Relaxed structures from a DFT study of Sn on Si's site in Si2CN4 (Aea2)

They can include metastable forms and reference structures, such as a clean host or a free molecule. Learned potentials proposed many of the starting structures, and made any amorphous part.

A periodic cell (C12N48Si23Sn, charge +1, net moment 1 μB), relaxed in HSE06 with forces of up to 0.15 eV/Å left:
84
Lattice="10.9346 0 0 5.4673 -6.963 -7.2743 5.4673 6.963 -7.2743" pbc="T T T"
C 16.332 -0.002 -14.332
C 11.968 0.114 -14.09
N 13.709 -1.299 -11.991
N 18.917 1.262 -12.049
C 19.131 0.095 -11.891
N 19.352 -1.073 -11.702
C 13.629 -0.148 -11.674
N 13.515 1.009 -11.34
Si 7.608 -4.217 -9.82
Si 15.888 -2.69 -9.802
Si 13.141 -4.082 -9.668
Si 10.345 -2.828 -9.651
Si 16.905 2.913 -9.701
Si 8.72 4.088 -9.67
Si 14.223 4.236 -9.719
N 16.256 -1.065 -9.585
Si 11.491 2.788 -9.645
C 16.307 0.134 -9.545
N 16.344 1.332 -9.463
N 10.588 -1.179 -9.317
C 10.891 -0.014 -9.325
N 11.19 1.152 -9.279
N 17.026 -3.791 -9.147
N 8.844 -3.381 -8.953
N 11.615 -3.765 -8.943
N 14.379 -3.073 -8.926
N 7.515 3.063 -8.944
N 13.015 3.297 -8.943
N 10.249 3.759 -8.95
N 15.783 4.023 -8.935
Sn 15.894 -4.735 -7.738
Si 11.437 -4.147 -7.272
Si 8.573 -3.154 -7.277
Si 7.646 2.584 -7.286
Si 13.247 3.05 -7.259
Si 10.365 4.139 -7.284
Si 14.115 -2.573 -7.241
Si 16.049 4.33 -7.247
N 11.223 -5.816 -7.055
N 13.771 -0.943 -7.079
N 7.814 0.865 -7.082
N 7.964 -1.561 -6.961
C 7.9 -0.347 -7.04
C 13.746 0.259 -7.028
N 10.501 5.815 -7.022
N 6.766 -5.587 -6.854
N 13.73 1.454 -6.933
N 5.919 6.037 -6.946
N 11.7 3.333 -6.554
N 14.463 4.126 -6.551
N 12.901 -3.599 -6.528
N 10.133 -3.278 -6.534
N 15.59 -3.088 -6.5
N 6.177 3.18 -6.505
N 8.903 3.54 -6.545
N 7.723 -4.588 -6.421
Si 13.109 -4.041 -4.868
Si 10.341 -2.79 -4.897
Si 11.484 2.878 -4.913
Si 8.696 4.036 -4.911
Si 4.955 -2.86 -4.831
N 10.6 -1.122 -4.751
C 10.861 0.053 -4.769
Si 5.962 2.792 -4.818
Si 14.237 4.287 -4.832
Si 7.702 -4.402 -4.662
N 11.108 1.229 -4.749
C 5.465 -0.035 -4.59
N 5.553 1.167 -4.583
N 5.379 -1.232 -4.545
N 13.012 3.243 -4.193
N 10.226 3.826 -4.173
N 6.147 -3.902 -4.084
N 11.61 -3.663 -4.097
N 3.431 -3.186 -4.069
N 8.87 -3.24 -4.091
N 7.506 3.1 -4.083
N 4.792 3.835 -4.077
N 2.389 1.075 -2.434
N 8.347 -1.07 -2.325
C 2.627 -0.092 -2.297
C 8.268 0.108 -2.194
N 2.83 -1.261 -2.103
N 8.25 1.31 -1.989

A periodic cell (C12N48Si23Sn, charge +1, net moment 1 μB), relaxed in DD-RSH-CAM with forces of up to 0.18 eV/Å left:
84
Lattice="10.9346 0 0 5.4673 -6.963 -7.2743 5.4673 6.963 -7.2743" pbc="T T T"
C 16.337 -0.001 -14.347
C 11.967 0.148 -14.089
N 13.775 -1.277 -11.963
N 18.896 1.242 -12.014
C 19.124 0.079 -11.914
N 19.359 -1.086 -11.784
C 13.64 -0.132 -11.683
N 13.477 1.018 -11.38
Si 7.617 -4.202 -9.8
Si 15.879 -2.702 -9.8
Si 13.132 -4.094 -9.665
Si 10.353 -2.817 -9.654
Si 16.915 2.898 -9.697
Si 8.722 4.104 -9.666
Si 14.215 4.222 -9.704
N 16.193 -1.069 -9.598
C 16.308 0.118 -9.559
Si 11.478 2.8 -9.65
N 16.408 1.303 -9.48
N 10.603 -1.164 -9.371
C 10.886 -0.002 -9.376
N 11.163 1.16 -9.334
N 17.04 -3.76 -9.136
N 11.621 -3.737 -8.928
N 8.855 -3.36 -8.943
N 14.39 -3.128 -8.903
N 7.509 3.104 -8.926
N 12.999 3.29 -8.934
N 10.238 3.753 -8.935
N 15.773 3.975 -8.92
Sn 15.941 -4.688 -7.715
Si 11.429 -4.148 -7.266
Si 8.592 -3.125 -7.272
Si 7.664 2.609 -7.279
Si 13.224 3.016 -7.26
Si 10.375 4.14 -7.276
Si 14.1 -2.597 -7.232
Si 16.036 4.272 -7.246
N 11.183 -5.811 -7.073
N 13.754 -0.969 -7.111
C 7.939 -0.311 -7.05
C 13.706 0.224 -7.058
N 7.845 0.892 -7.09
N 8.015 -1.517 -6.978
N 13.664 1.409 -6.968
N 10.552 5.811 -7.039
N 5.956 6.069 -6.945
N 6.738 -5.539 -6.832
N 12.894 -3.622 -6.514
N 10.137 -3.274 -6.518
N 15.565 -3.09 -6.48
N 6.192 3.181 -6.494
N 11.694 3.32 -6.536
N 8.906 3.569 -6.53
N 14.469 4.051 -6.541
N 7.725 -4.548 -6.411
Si 13.107 -4.061 -4.856
Si 10.348 -2.792 -4.881
Si 11.484 2.859 -4.9
Si 8.702 4.051 -4.894
Si 4.937 -2.848 -4.821
C 10.875 0.04 -4.756
Si 5.97 2.793 -4.81
Si 14.234 4.259 -4.834
Si 7.698 -4.378 -4.663
N 10.616 -1.127 -4.737
N 11.123 1.208 -4.742
N 5.32 -1.21 -4.559
C 5.459 -0.027 -4.599
N 5.6 1.162 -4.594
N 13.006 3.239 -4.176
N 10.221 3.793 -4.159
N 6.155 -3.857 -4.076
N 11.617 -3.662 -4.082
N 3.428 -3.209 -4.055
N 8.883 -3.246 -4.074
N 7.494 3.141 -4.07
N 4.783 3.81 -4.07
N 2.394 1.093 -2.39
N 8.373 -1.091 -2.297
C 2.639 -0.07 -2.295
C 8.241 0.083 -2.21
N 2.854 -1.234 -2.147
N 8.157 1.274 -2.056

A periodic cell (C12N48Si23Sn, charge -1, net moment 1 μB), relaxed in DD-RSH-CAM:
84
Lattice="10.9346 0 0 5.4673 -6.963 -7.2743 5.4673 6.963 -7.2743" pbc="T T T"
C 16.366 0.026 -14.379
C 10.941 -0.327 -13.646
N 11.029 0.712 -13.068
N 19.353 -1.172 -11.952
N 13.803 -1.145 -11.957
C 19.123 -0.001 -11.96
N 18.869 1.162 -11.928
C 13.701 0.04 -11.842
N 13.618 1.219 -11.677
Si 7.688 -4.127 -9.769
Si 13.159 -4.12 -9.703
Si 10.411 -2.801 -9.715
Si 15.883 -2.794 -9.741
Si 11.473 2.841 -9.708
Si 16.939 2.826 -9.719
Si 8.718 4.139 -9.689
Si 14.223 4.171 -9.688
N 10.71 -1.148 -9.517
N 16.146 -1.14 -9.497
C 10.929 0.025 -9.519
C 16.381 0.023 -9.527
N 11.143 1.197 -9.465
N 16.611 1.191 -9.513
N 17.136 -3.715 -9.129
N 11.654 -3.725 -8.954
N 8.925 -3.228 -8.958
N 14.392 -3.195 -8.945
N 7.5 3.186 -8.937
N 12.972 3.237 -8.948
N 15.712 3.737 -8.944
N 10.233 3.775 -8.946
Sn 5.833 -4.649 -7.28
Si 11.468 -4.118 -7.288
Si 8.718 -2.889 -7.273
Si 14.188 -2.789 -7.274
Si 7.685 2.76 -7.283
Si 13.125 2.837 -7.287
Si 15.904 4.056 -7.272
Si 10.385 4.164 -7.285
N 11.102 -5.763 -7.103
N 8.323 -1.241 -7.074
N 13.741 -1.163 -7.13
C 8.209 -0.057 -7.104
C 13.594 0.016 -7.119
N 8.101 1.134 -7.095
N 13.434 1.196 -7.07
N 10.693 5.815 -7.07
N 5.408 5.633 -7.041
N 7.613 -3.89 -6.475
N 12.966 -3.763 -6.527
N 10.265 -3.159 -6.531
N 15.63 -3.116 -6.464
N 6.169 3.057 -6.523
N 11.628 3.244 -6.535
N 14.382 3.731 -6.54
N 8.881 3.761 -6.537
Si 13.139 -4.142 -4.86
Si 10.418 -2.777 -4.862
Si 11.465 2.867 -4.865
Si 14.231 4.148 -4.891
Si 8.715 4.183 -4.879
Si 7.716 -4.141 -4.813
Si 4.92 -2.813 -4.83
Si 6.017 2.788 -4.837
N 10.778 -1.134 -4.655
C 10.934 0.047 -4.672
N 11.089 1.229 -4.652
C 5.456 -0.003 -4.552
N 5.215 -1.166 -4.535
N 5.694 1.166 -4.514
N 13.011 3.193 -4.169
N 6.189 -3.727 -4.086
N 11.643 -3.727 -4.102
N 3.428 -3.232 -4.062
N 8.924 -3.136 -4.082
N 7.517 3.215 -4.098
N 4.793 3.769 -4.113
N 10.229 3.835 -4.148
C 2.715 -0.003 -2.25
N 2.896 -1.182 -2.213
N 8.436 -1.148 -2.167
C 8.229 0.025 -2.204
N 2.532 1.176 -2.244
N 8.018 1.198 -2.199

A periodic cell (C12N48Si23Sn, charge +1, net moment 1 μB), relaxed in DD-RSH-CAM with forces of up to 0.21 eV/Å left:
84
Lattice="10.9346 0 0 5.4673 -6.963 -7.2743 5.4673 6.963 -7.2743" pbc="T T T"
C 16.375 0.037 -14.356
C 10.832 -0.238 -14.236
N 19.407 -1.144 -11.993
C 19.162 0.024 -11.958
N 13.819 -1.153 -11.935
C 13.648 0.025 -11.861
N 18.936 1.19 -11.9
N 13.448 1.198 -11.755
Si 7.731 -4.169 -9.772
Si 15.875 -2.82 -9.752
Si 13.168 -4.131 -9.681
Si 10.426 -2.794 -9.697
Si 11.451 2.844 -9.705
Si 16.954 2.762 -9.723
Si 8.697 4.132 -9.655
Si 14.218 4.173 -9.678
N 10.717 -1.147 -9.485
C 10.929 0.027 -9.5
C 16.441 -0.044 -9.507
N 16.615 1.131 -9.53
N 11.139 1.2 -9.478
N 16.273 -1.222 -9.433
N 17.097 -3.866 -9.163
N 12.949 3.269 -8.953
N 11.663 -3.734 -8.94
N 8.922 -3.219 -8.949
N 14.415 -3.215 -8.913
N 7.491 3.154 -8.914
N 15.7 3.659 -8.944
N 10.22 3.775 -8.938
Sn 5.924 -4.181 -7.251
Si 11.488 -4.124 -7.271
Si 8.8 -2.84 -7.272
Si 14.129 -2.723 -7.274
Si 7.712 2.757 -7.262
Si 13.104 2.863 -7.295
Si 15.88 3.893 -7.289
Si 10.388 4.186 -7.283
N 13.625 -1.13 -7.179
N 5.509 5.566 -7.217
N 11.12 -5.754 -7.057
N 8.352 -1.229 -7.051
C 8.224 -0.045 -7.067
C 13.545 0.056 -7.142
N 13.456 1.239 -7.071
N 10.693 5.828 -7.065
N 8.088 1.138 -7.039
N 5.205 -6.043 -6.714
N 12.988 -3.758 -6.514
N 10.301 -3.141 -6.513
N 6.193 3.09 -6.48
N 11.629 3.262 -6.524
N 8.886 3.774 -6.526
N 14.38 3.761 -6.532
N 7.685 -3.846 -6.448
N 15.589 -2.943 -6.413
Si 11.479 2.851 -4.867
Si 8.73 4.175 -4.865
Si 14.234 4.17 -4.868
Si 7.72 -4.118 -4.774
Si 13.144 -4.13 -4.847
Si 10.438 -2.774 -4.841
Si 6.032 2.807 -4.786
Si 4.89 -2.729 -4.747
N 10.783 -1.142 -4.599
C 10.96 0.037 -4.646
N 11.138 1.215 -4.646
C 5.452 0.035 -4.461
N 5.699 1.196 -4.495
N 5.205 -1.125 -4.368
N 11.64 -3.755 -4.089
N 6.162 -3.727 -4.108
N 8.932 -3.142 -4.064
N 7.537 3.217 -4.074
N 13.012 3.219 -4.145
N 4.798 3.792 -4.1
N 10.243 3.814 -4.141
N 3.405 -3.197 -4.037
C 2.726 -0.025 -2.21
C 8.287 0.022 -2.17
N 2.597 1.162 -2.23
N 8.046 1.187 -2.189
N 2.835 -1.208 -2.127
N 8.559 -1.14 -2.088

A periodic cell (C12N48Si23Sn, charge +1, net moment 1 μB), relaxed in HSE06 with forces of up to 0.21 eV/Å left:
84
Lattice="10.9346 0 0 5.4673 -6.963 -7.2743 5.4673 6.963 -7.2743" pbc="T T T"
C 16.375 0.037 -14.353
C 10.797 -0.202 -14.145
N 13.82 -1.157 -11.889
N 19.374 -1.153 -11.918
C 19.151 0.025 -11.903
C 13.658 0.028 -11.808
N 18.921 1.199 -11.831
N 13.491 1.21 -11.667
Si 7.717 -4.171 -9.784
Si 15.885 -2.836 -9.752
Si 13.156 -4.116 -9.706
Si 10.41 -2.803 -9.722
Si 16.95 2.771 -9.733
Si 11.465 2.857 -9.719
Si 8.7 4.128 -9.675
Si 14.244 4.166 -9.698
N 10.732 -1.156 -9.476
C 10.946 0.024 -9.497
C 16.433 -0.047 -9.487
N 16.601 1.137 -9.515
N 11.159 1.206 -9.468
N 16.27 -1.232 -9.404
N 17.086 -3.899 -9.163
N 11.654 -3.732 -8.957
N 8.908 -3.204 -8.972
N 12.965 3.274 -8.973
N 15.718 3.688 -8.959
N 10.23 3.782 -8.961
N 14.405 -3.216 -8.936
N 7.507 3.124 -8.943
Si 11.49 -4.117 -7.279
Si 8.768 -2.863 -7.283
Si 14.152 -2.72 -7.284
Si 7.694 2.744 -7.272
Si 13.138 2.882 -7.302
Si 15.925 4.022 -7.293
Si 10.39 4.175 -7.297
Sn 5.878 -4.332 -7.249
N 13.591 -1.137 -7.194
C 13.557 0.061 -7.15
N 11.097 -5.741 -7.052
C 8.215 -0.064 -7.056
N 13.507 1.254 -7.073
N 5.548 5.606 -7.088
N 10.714 5.818 -7.063
N 8.291 -1.261 -7.029
N 8.138 1.132 -7.032
N 5.101 -6.013 -6.578
N 11.633 3.244 -6.55
N 8.877 3.784 -6.553
N 14.387 3.813 -6.561
N 7.681 -3.915 -6.482
N 13.004 -3.774 -6.534
N 10.302 -3.118 -6.539
N 15.639 -2.912 -6.465
N 6.163 3.025 -6.527
Si 13.142 -4.133 -4.861
Si 10.432 -2.767 -4.86
Si 11.483 2.863 -4.884
Si 8.734 4.177 -4.889
Si 14.236 4.173 -4.893
Si 7.719 -4.128 -4.8
Si 4.901 -2.736 -4.79
Si 6.031 2.809 -4.837
N 10.798 -1.142 -4.584
C 10.951 0.047 -4.637
N 11.101 1.235 -4.638
C 5.474 0.026 -4.419
N 5.709 1.198 -4.433
N 5.242 -1.146 -4.322
N 13.022 3.197 -4.17
N 10.253 3.838 -4.158
N 11.63 -3.76 -4.112
N 6.163 -3.735 -4.127
N 3.406 -3.183 -4.069
N 8.917 -3.117 -4.098
N 7.537 3.217 -4.103
N 4.803 3.791 -4.126
C 2.731 -0.028 -2.205
C 8.27 0.025 -2.174
N 2.632 1.168 -2.227
N 8.01 1.195 -2.193
N 2.824 -1.22 -2.128
N 8.535 -1.145 -2.099

A periodic cell (C12N48Si23Sn), relaxed in HSE06 with forces of up to 0.20 eV/Å left:
84
Lattice="10.9346 0 0 5.4673 -6.963 -7.2743 5.4673 6.963 -7.2743" pbc="T T T"
C 16.369 0.041 -14.356
C 10.793 -0.202 -14.122
N 19.357 -1.173 -11.93
N 13.836 -1.141 -11.939
C 19.129 0.007 -11.918
N 18.889 1.18 -11.856
C 13.676 0.043 -11.817
N 13.512 1.225 -11.647
Si 7.718 -4.189 -9.783
Si 15.897 -2.834 -9.752
Si 13.163 -4.112 -9.704
Si 10.408 -2.794 -9.71
Si 16.941 2.765 -9.732
Si 11.471 2.853 -9.721
Si 8.696 4.106 -9.678
Si 14.245 4.184 -9.686
N 10.691 -1.147 -9.466
C 16.45 -0.055 -9.487
C 10.919 0.034 -9.487
N 16.555 1.138 -9.525
N 11.141 1.215 -9.46
N 16.348 -1.252 -9.398
N 17.08 -3.925 -9.165
N 11.655 -3.723 -8.955
N 8.904 -3.224 -8.964
N 12.974 3.26 -8.972
N 15.728 3.699 -8.956
N 10.234 3.786 -8.962
N 14.407 -3.186 -8.939
N 7.509 3.098 -8.945
Si 11.487 -4.11 -7.284
Si 8.762 -2.867 -7.278
Si 14.152 -2.722 -7.284
Si 7.699 2.74 -7.273
Si 13.14 2.881 -7.305
Si 15.931 4.023 -7.291
Si 10.387 4.177 -7.299
Sn 5.886 -4.328 -7.239
N 13.587 -1.141 -7.176
N 11.083 -5.734 -7.055
C 13.556 0.06 -7.132
N 13.507 1.256 -7.05
N 5.542 5.6 -7.056
N 10.713 5.817 -7.065
N 8.265 -1.268 -7.026
C 8.213 -0.066 -7.049
N 8.157 1.135 -7.022
N 5.101 -6.006 -6.565
N 11.638 3.257 -6.553
N 14.395 3.795 -6.557
N 7.685 -3.921 -6.47
N 13.002 -3.773 -6.535
N 10.297 -3.118 -6.538
N 15.633 -2.919 -6.461
N 6.172 3.028 -6.521
N 8.879 3.779 -6.55
Si 13.131 -4.146 -4.86
Si 10.431 -2.766 -4.856
Si 11.485 2.865 -4.887
Si 8.739 4.189 -4.886
Si 14.246 4.163 -4.889
Si 7.718 -4.124 -4.784
Si 4.891 -2.733 -4.783
Si 6.037 2.808 -4.824
N 11.088 1.241 -4.664
N 10.828 -1.148 -4.59
C 10.958 0.046 -4.65
N 5.715 1.202 -4.454
C 5.452 0.033 -4.434
N 5.187 -1.135 -4.344
N 13.027 3.187 -4.169
N 10.26 3.843 -4.158
N 11.622 -3.766 -4.113
N 6.158 -3.726 -4.125
N 3.402 -3.212 -4.068
N 8.917 -3.106 -4.09
N 7.542 3.231 -4.1
N 4.811 3.796 -4.115
C 2.722 -0.049 -2.211
C 8.273 0.037 -2.167
N 2.644 1.153 -2.235
N 8.041 1.216 -2.189
N 2.793 -1.246 -2.134
N 8.515 -1.139 -2.095

A periodic cell (C12N48Si23Sn, charge -1, atomic moments summing to 0.7 μB), relaxed in HSE06:
84
Lattice="10.9346 0 0 5.4673 -6.963 -7.2743 5.4673 6.963 -7.2743" pbc="T T T"
C 16.357 0.033 -14.365
C 10.959 -0.324 -13.596
N 11.012 0.717 -12.985
N 13.77 -1.15 -11.961
N 19.315 -1.19 -11.91
C 19.1 -0.006 -11.932
N 18.856 1.168 -11.907
C 13.703 0.044 -11.813
N 13.651 1.232 -11.615
Si 7.684 -4.142 -9.784
Si 13.155 -4.112 -9.716
Si 10.402 -2.799 -9.726
Si 15.888 -2.798 -9.745
Si 11.484 2.844 -9.719
Si 16.942 2.827 -9.735
Si 8.725 4.127 -9.705
Si 14.228 4.18 -9.704
N 10.708 -1.153 -9.493
N 16.189 -1.161 -9.458
C 10.924 0.03 -9.495
C 16.385 0.02 -9.505
N 16.574 1.206 -9.501
N 11.133 1.212 -9.434
N 17.116 -3.769 -9.149
N 11.644 -3.73 -8.972
N 8.91 -3.223 -8.977
N 14.382 -3.173 -8.966
N 7.516 3.152 -8.959
N 12.99 3.226 -8.965
N 10.248 3.792 -8.966
N 15.73 3.769 -8.967
Sn 5.822 -4.7 -7.282
Si 11.467 -4.109 -7.301
Si 8.702 -2.907 -7.285
Si 14.199 -2.786 -7.286
Si 7.685 2.747 -7.294
Si 13.138 2.849 -7.298
Si 15.92 4.082 -7.289
Si 10.385 4.166 -7.298
N 11.074 -5.743 -7.088
N 8.256 -1.276 -7.054
N 13.72 -1.171 -7.112
C 8.188 -0.077 -7.087
C 13.608 0.024 -7.098
N 8.122 1.129 -7.074
N 13.483 1.219 -7.039
N 5.47 5.653 -7.039
N 10.701 5.809 -7.049
N 12.979 -3.777 -6.55
N 10.267 -3.13 -6.555
N 11.629 3.236 -6.555
N 8.874 3.765 -6.558
N 14.384 3.778 -6.565
N 7.628 -3.958 -6.497
N 15.657 -3.111 -6.493
N 6.157 3.04 -6.544
Si 13.132 -4.142 -4.876
Si 10.414 -2.764 -4.879
Si 6.019 2.791 -4.85
Si 11.466 2.878 -4.878
Si 8.719 4.188 -4.896
Si 14.233 4.151 -4.902
Si 7.722 -4.153 -4.82
Si 4.928 -2.819 -4.848
C 10.927 0.061 -4.663
N 10.806 -1.135 -4.64
N 11.042 1.257 -4.642
N 5.227 -1.178 -4.523
C 5.453 -0.002 -4.538
N 5.673 1.182 -4.491
N 13.025 3.166 -4.192
N 10.244 3.872 -4.166
N 6.194 -3.734 -4.101
N 11.631 -3.732 -4.124
N 3.427 -3.232 -4.086
N 8.911 -3.106 -4.108
N 7.53 3.202 -4.119
N 4.803 3.792 -4.133
N 2.868 -1.209 -2.204
C 2.716 -0.016 -2.243
C 8.225 0.032 -2.184
N 2.558 1.176 -2.233
N 8.03 1.218 -2.175
N 8.415 -1.153 -2.143

A periodic cell (C12N48Si23Sn, charge -2), relaxed in HSE06:
84
Lattice="10.9346 0 0 5.4673 -6.963 -7.2743 5.4673 6.963 -7.2743" pbc="T T T"
C 16.367 0.036 -14.388
C 10.939 -0.507 -13.268
N 10.968 0.257 -12.365
N 13.835 -1.134 -11.976
N 19.196 -1.216 -11.881
C 19.058 -0.021 -11.929
N 18.841 1.161 -11.925
C 13.735 0.058 -11.838
N 13.691 1.248 -11.647
Si 7.67 -4.131 -9.78
Si 13.157 -4.09 -9.733
Si 10.396 -2.783 -9.733
Si 15.898 -2.79 -9.747
Si 11.498 2.834 -9.728
Si 16.94 2.859 -9.732
Si 8.741 4.13 -9.722
Si 14.233 4.194 -9.715
N 10.694 -1.142 -9.467
N 16.153 -1.127 -9.503
C 10.929 0.037 -9.479
C 16.367 0.051 -9.514
N 16.567 1.237 -9.475
N 11.156 1.215 -9.374
N 17.121 -3.738 -9.144
N 11.645 -3.718 -8.988
N 8.911 -3.221 -8.987
N 14.383 -3.162 -8.98
N 7.525 3.169 -8.969
N 13.005 3.229 -8.974
N 10.262 3.794 -8.98
N 15.743 3.828 -8.974
Sn 5.769 -4.877 -7.338
Si 11.471 -4.097 -7.317
Si 8.688 -2.914 -7.293
Si 14.218 -2.785 -7.293
Si 7.682 2.768 -7.302
Si 13.159 2.857 -7.304
Si 10.399 4.163 -7.312
Si 15.932 4.182 -7.289
N 11.076 -5.738 -7.119
N 8.267 -1.262 -7.075
N 13.691 -1.169 -7.149
C 8.184 -0.064 -7.103
C 13.607 0.027 -7.116
N 8.105 1.142 -7.085
N 10.718 5.81 -7.07
N 13.509 1.225 -7.036
N 5.445 5.752 -7.046
N 12.982 -3.775 -6.56
N 10.269 -3.126 -6.566
N 6.159 3.079 -6.56
N 11.641 3.237 -6.562
N 8.889 3.771 -6.567
N 14.39 3.797 -6.569
N 7.617 -3.95 -6.515
N 15.674 -3.085 -6.52
Si 7.722 -4.146 -4.854
Si 13.141 -4.144 -4.886
Si 4.943 -2.824 -4.885
Si 10.415 -2.771 -4.889
Si 6.014 2.813 -4.871
Si 11.473 2.873 -4.884
Si 8.735 4.199 -4.905
Si 14.219 4.154 -4.906
N 10.81 -1.14 -4.653
C 10.922 0.056 -4.678
N 11.024 1.253 -4.662
C 5.464 0.004 -4.553
N 5.25 -1.176 -4.52
N 5.672 1.193 -4.522
N 13.035 3.131 -4.203
N 10.256 3.869 -4.173
N 6.196 -3.747 -4.113
N 11.638 -3.729 -4.131
N 3.441 -3.236 -4.1
N 8.912 -3.1 -4.117
N 7.529 3.225 -4.137
N 4.798 3.807 -4.14
N 2.896 -1.201 -2.229
N 8.374 -1.143 -2.179
C 2.715 -0.011 -2.249
C 8.211 0.046 -2.215
N 2.535 1.176 -2.227
N 8.028 1.234 -2.211

A periodic cell (C12N48Si23Sn, charge +2), relaxed in HSE06:
84
Lattice="10.9346 0 0 5.4673 -6.963 -7.2743 5.4673 6.963 -7.2743" pbc="T T T"
C 16.322 -0.031 -14.322
C 11.838 0.145 -14.125
N 18.92 1.262 -12.062
N 13.644 -1.353 -11.962
C 19.143 0.094 -11.883
N 19.379 -1.073 -11.684
C 13.599 -0.179 -11.709
N 13.518 0.997 -11.43
N 11.587 3.029 -11.35
Si 15.905 -2.617 -9.859
Si 7.633 -4.22 -9.85
Si 10.386 -2.855 -9.652
Si 16.895 2.934 -9.711
Si 8.708 4.085 -9.664
Si 14.226 4.231 -9.724
Si 13.21 -4.08 -9.624
N 16.285 -1.018 -9.64
C 16.299 0.183 -9.563
Si 11.48 2.774 -9.633
N 16.299 1.377 -9.444
N 10.672 -1.22 -9.293
C 10.951 -0.043 -9.305
N 11.236 1.13 -9.262
N 17.046 -3.73 -9.205
N 8.869 -3.399 -8.974
N 11.653 -3.833 -8.943
N 14.407 -3 -8.917
N 7.495 3.068 -8.945
N 12.995 3.354 -8.942
N 10.231 3.737 -8.946
N 15.774 4.034 -8.934
Sn 15.873 -4.573 -7.843
Si 11.424 -4.186 -7.266
Si 8.547 -3.164 -7.308
Si 7.634 2.565 -7.295
Si 13.237 3.078 -7.259
Si 10.343 4.118 -7.28
Si 14.069 -2.536 -7.217
Si 16.031 4.293 -7.239
C 7.881 -0.362 -7.068
N 7.791 0.851 -7.105
N 11.248 -5.851 -7.049
N 7.945 -1.58 -6.994
N 13.759 -0.92 -7.025
C 13.745 0.288 -7.017
N 13.743 1.485 -6.966
N 10.466 5.793 -7.014
N 5.862 6.035 -6.959
N 6.588 -5.533 -6.894
N 11.69 3.327 -6.558
N 7.597 -4.559 -6.466
N 12.874 -3.59 -6.53
N 10.095 -3.332 -6.544
N 15.532 -3.125 -6.484
N 6.181 3.171 -6.489
N 8.889 3.506 -6.543
N 14.455 4.138 -6.545
Si 13.092 -4.046 -4.87
Si 10.317 -2.798 -4.921
Si 11.487 2.87 -4.921
Si 8.685 4 -4.912
Si 4.934 -2.891 -4.809
N 10.575 -1.129 -4.796
C 10.848 0.047 -4.793
Si 5.976 2.753 -4.8
Si 14.258 4.287 -4.823
Si 7.664 -4.404 -4.69
N 11.1 1.224 -4.747
N 5.385 -1.271 -4.574
C 5.463 -0.069 -4.604
N 5.547 1.135 -4.585
N 13.025 3.235 -4.216
N 10.228 3.835 -4.196
N 11.588 -3.662 -4.108
N 3.406 -3.186 -4.063
N 8.833 -3.219 -4.103
N 4.818 3.816 -4.075
N 7.544 3.008 -4.047
N 2.331 1.073 -2.408
N 8.496 -0.981 -2.255
C 2.605 -0.092 -2.287
N 2.83 -1.26 -2.101
C 8.553 0.168 -2.007
N 8.658 1.401 -1.717

A periodic cell (C12N48Si23Sn, charge +1, atomic moments summing to 0.7 μB), relaxed in HSE06 with forces of up to 0.18 eV/Å left:
84
Lattice="10.9346 0 0 5.4673 -6.963 -7.2743 5.4673 6.963 -7.2743" pbc="T T T"
C 16.331 -0.001 -14.333
C 11.97 0.111 -14.09
N 13.716 -1.302 -11.991
N 18.913 1.266 -12.048
C 19.13 0.096 -11.891
N 19.355 -1.075 -11.704
C 13.631 -0.148 -11.674
N 13.513 1.012 -11.341
Si 7.607 -4.216 -9.82
Si 15.886 -2.692 -9.801
Si 13.139 -4.08 -9.667
Si 10.344 -2.828 -9.65
Si 16.906 2.915 -9.702
Si 8.721 4.087 -9.67
Si 14.224 4.234 -9.718
N 16.25 -1.069 -9.586
Si 11.492 2.789 -9.644
C 16.306 0.134 -9.547
N 16.349 1.334 -9.467
N 10.586 -1.181 -9.318
C 10.891 -0.013 -9.326
N 11.192 1.155 -9.28
N 17.026 -3.791 -9.146
N 8.843 -3.382 -8.952
N 11.615 -3.762 -8.942
N 14.377 -3.072 -8.926
N 7.516 3.064 -8.943
N 13.016 3.298 -8.942
N 10.249 3.757 -8.949
N 15.783 4.021 -8.934
Sn 15.894 -4.739 -7.74
Si 11.437 -4.145 -7.272
Si 8.574 -3.156 -7.277
Si 7.645 2.585 -7.285
Si 13.247 3.053 -7.258
Si 10.365 4.137 -7.284
Si 14.116 -2.575 -7.241
Si 16.05 4.331 -7.247
N 11.221 -5.812 -7.057
N 13.775 -0.946 -7.078
N 7.812 0.868 -7.083
N 7.965 -1.564 -6.962
C 7.899 -0.347 -7.04
C 13.746 0.259 -7.027
N 10.502 5.812 -7.024
N 6.769 -5.589 -6.852
N 13.725 1.457 -6.933
N 5.919 6.031 -6.948
N 11.701 3.335 -6.553
N 14.463 4.125 -6.55
N 12.901 -3.598 -6.527
N 10.133 -3.278 -6.533
N 15.588 -3.092 -6.498
N 6.178 3.181 -6.504
N 8.903 3.539 -6.545
N 7.722 -4.585 -6.42
Si 13.108 -4.039 -4.868
Si 10.34 -2.789 -4.897
Si 11.485 2.88 -4.913
Si 8.698 4.034 -4.911
Si 4.955 -2.861 -4.83
N 10.597 -1.123 -4.754
C 10.862 0.054 -4.772
N 11.111 1.232 -4.753
Si 5.963 2.795 -4.817
Si 14.238 4.286 -4.832
Si 7.702 -4.4 -4.661
C 5.465 -0.034 -4.591
N 5.558 1.17 -4.583
N 5.375 -1.235 -4.547
N 13.012 3.246 -4.192
N 10.227 3.824 -4.172
N 6.147 -3.901 -4.083
N 11.61 -3.661 -4.097
N 3.432 -3.188 -4.068
N 8.87 -3.24 -4.091
N 7.505 3.103 -4.081
N 4.792 3.834 -4.075
N 2.39 1.078 -2.435
N 8.349 -1.075 -2.322
C 2.629 -0.091 -2.297
C 8.264 0.107 -2.193
N 2.834 -1.263 -2.104
N 8.242 1.312 -1.99
